DFT results

Na3As-type Rb3As [P63/mmc]
functional: r²SCAN
cell volume per atom: 43.0 Å^3/atom

GeSiO4 [No. 65], (100) biaxial strain, ε = -0.5%
functional: PBE
cell volume per atom: 8.8 Å^3/atom

B2NP [R3m], +2.4% uniaxial strain along [0001]
functional: PBEsol
cell volume per atom: 8.9 Å^3/atom

Ge3SiO8 [No. 148], (0001) biaxial strain, ε = +1.2%
functional: rigid-ion Morse (force field)
cell volume per atom: 8.8 Å^3/atom

NiAs-type MnSb [No. 194]
functional: PET-OMat-S (machine-learned potential)
cell volume per atom: 20.1 Å^3/atom
experimental value: volume = 21.57 Å³/atom (diffraction)

hexagonal LiIO3
functional: PW91
cell volume per atom: 13.4 Å^3/atom
experimental value: volume = 13.44 Å³/atom (diffraction)

Zr4Mo5Fe3 [No. 12], -1% axial strain in the [010] direction
functional: PET-OMat-S (machine-learned potential)
cell volume per atom: 16.7 Å^3/atom

Ga3AlN2P2 [P3m1], -1% biaxial strain in the (11-20) plane
functional: PBEsol
cell volume per atom: 15.3 Å^3/atom

TaWS2Se2 [P3m1], -1.2% biaxial strain in the (0001) plane
functional: PBE+D3(BJ)
cell volume per atom: 18.9 Å^3/atom

Ti2SSe3 [No. 156]
functional: PBE+D3(BJ)
cell volume per atom: 20.4 Å^3/atom

6R-CaSi2 [No. 166]
functional: LAK
cell volume per atom: 22.0 Å^3/atom
experimental value: CaSi2 (P-3m1): volume = 22.25 Å³/atom (diffraction)

In2GaAl3N6 [No. 8], (001) biaxial strain, ε = -1.5%
functional: PET-OMat-S (machine-learned potential)
cell volume per atom: 12.2 Å^3/atom